compound & symmetry & system & functional & result & expt. \\
\hline
orthorhombic Pd2CoSi6 & Immm & - & MACE-MPA-0 (machine-learned potential) & volume 15.1 Å³/atom & - \\
Heusler MnCo2Ti & - & - & DFT-PBE & volume 12.4 Å³/atom & - \\
tausonite (strontium titanium oxide) & - & under uniaxial strain of +1% in the [111] direction & rev-vdW-DF2 & volume 12.2 Å³/atom & unstrained SrTiO3 (Pm-3m): volume = 11.91 Å³/atom (diffraction) \\
trigonal MoHfCN & P3m1 & - & PET-OMat-S (machine-learned potential) & shear modulus (Hill average) 178.0 GPa; Young's modulus (Hill average) 442.4 GPa; elastic constant C11 544.9 GPa; elastic constant C12 165.8 GPa; elastic constant C13 122.5 GPa; elastic constant C33 672.8 GPa & - \\